First-principles data

Crystal & Symmetry & System & measured & Theory & Remark & Result \\
\hline
IrRh2Ni2Al5 & R3m & - & - & DFT (PBEsol) & - & elastic modulus C33 363.7 GPa; elastic modulus C44 34.03 GPa; Poisson's ratio (Voigt–Reuss–Hill average) 0.387 \\
Y2Pd3AgAl4 & C222 & Pt substituting for Pd (4-fold site), 1 in 9 & - & r2SCAN-L & doubtful: it includes the strain energy of another functional's geometry & substitutional energy -0.58 eV \\
Al4P2AsSb & Amm2 & neutral Al-on-Sb antisite, 32-atom cell & - & HSEsol & - & computed widest DOS gap near the Fermi level E_F 0.286 eV; computed occupied-unoccupied gap 0.286 eV; net spin magnetic moment per cell 0.000 μ_B; maximum atom-resolved spin moment 0.000 μ_B \\
Br16Cl2Cs6Ti3Tl3 & Cm & mid pair & - & DFT (r2SCAN) & doubtful: the cells may be in different spin or electronic states, so their differences needn't come from the stated change & pair interaction energy E_int (negative values indicate attraction) 0.189 eV \\
MgZrAuAg intermetallic & F-43m & Hf-on-Zr substitution, 1 of 8 replaced & - & PET-OMat-S (machine-learned potential) & - & substitutional energy 0.22 eV \\
magnesium yttrium platinum silicide (Mg3Y3PtSi2) & P-62m & (10-10) slab, 18.6 Å thick film & - & hybrid DFT (HSE06) & - & work function φ 2.88 eV \\
yttrium cobalt silicide (YCoSi) & P4/nmm & (100) slab, 3.9 Å thick film & - & DFT (PBEsol) & - & specific surface energy 1.78 J m⁻² \\
MgYSc intermetallic & P4/nmm & (100) slab, 6.7 Å thick film & - & DFT (r2SCAN) & - & mean NN distance 3.141 Å; geometric slab thickness excluding atomic radii 5.043 Å; shortest interatomic distance 3.046 Å \\
NiTe & R3m & Se substituting for Te, 1 in 15 & - & DFT (LDA) & - & mean density of states in a window of roughly ±0.4 eV centred on E_F 0.581 states/eV per atom \\
B2GeV5 & I4/mcm & neutral B self-interstitial, 32-site supercell & - & hybrid DFT (HSE06) & - & mean density of states in a window of roughly ±0.4 eV centred on E_F 0.279 states/eV per atom \\
ilmenite-type GeMgO3 & R-3 & In-on-Mg substitution, 1 of 8 replaced & undoped GeMgO3 (Pbca): optical gap 5.68 eV (polycrystal, 295 K, diffuse reflectance) & hybrid DFT (HSE06) & - & computed widest DOS gap near the Fermi level E_F 4.921 eV; computed occupied-unoccupied gap 0.000 eV \\
wurtzite-stannite Cu2ZnGeS4 & Pmn21 & Si substituting for S (site 1 of 3), 1 in 16 & - & r2SCAN+D3(BJ) & doubtful: it includes the strain energy of another functional's geometry & substitutional energy 2.83 eV \\
zirconium niobium carbide (Zr6NbC7) & R-3m & Hf-on-Zr substitution (site 1 of 3), 1 of 18 replaced & - & DFT (r2SCAN) & - & mean density of states in a window of roughly ±0.4 eV centred on E_F 0.195 states/eV per atom \\
Ge6Se3SnTe4 & Cm & neutral interstitial H, vs. pure elements, 56 atoms/cell & - & DFT (LDA) & doubtful: it includes the strain energy of another functional's geometry & E_form 0.85 eV \\
titanium chromium carbide (Ti2Cr2C3) & R-3m & - & - & DFT (PBEsol) & doubtful: the cell is unstable against strain in DFT & elastic modulus C11 409.4 GPa; elastic modulus C12 161.5 GPa; elastic modulus C13 131.6 GPa; elastic modulus C33 350.2 GPa; elastic modulus C44 -27.41 GPa \\
tantalum molybdenum silicide (TaMoSi) & P-62m & (10-10) slab, 17.9 Å thick film & - & hybrid DFT (HSE06) & - & work function φ 4.43 eV \\
Pb4Se4SnTe & Cm & neutral antisite Sn on the Se sublattice (site 2 of 4), 30-site supercell & - & DFT (r2SCAN) & - & avg. 1NN radial relaxation around the defect (+ outward, − inward) 0.000 Å; largest atomic shift in the host crystal 0.091 Å \\
niobium tungsten chromium nitride (Nb4WCr3N4) & Amm2 & neutral Cr vacancy (14-fold site), 24-site supercell & - & hybrid DFT (HSE06) & - & mean density of states in a window of roughly ±0.4 eV centred on E_F 0.314 states/eV per atom \\
wadsleyite (Mg2O4Si) & Imma & Fe-on-Mg substitution (site 2 of 3), 1 of 16 replaced & - & v2-sregTM & - & net spin magnetic moment per cell 3.989 μ_B; maximum atom-resolved spin moment 3.571 μ_B \\
strontium indium iodide (SrIn2I4) & C2/m & - & - & rev-vdW-DF2 & - & computed minimum direct energy gap 2.579 eV \\
yttrium gold oxide (YAuO2) & R-3m & (11-20) slab, 12.4 Å thick film & - & hybrid DFT (HSE06) & doubtful: it includes the strain energy of another functional's geometry & specific surface energy 0.96 J m⁻² \\
Ba2La2SbAs & Cmcm & - & - & DFT (r2SCAN) & - & bulk modulus 36 GPa \\
GaI2 & C2/m & neutral Cu interstitial, 24-atom cell & - & vdW-DF3-opt2 & - & computed widest DOS gap near the Fermi level E_F 0.588 eV; computed occupied-unoccupied gap 0.000 eV \\
titanium nickel arsenide (TiNiAs) & Pnma & (100) slab, 12.3 Å thick film & - & MS1 & - & work function φ 3.10 eV \\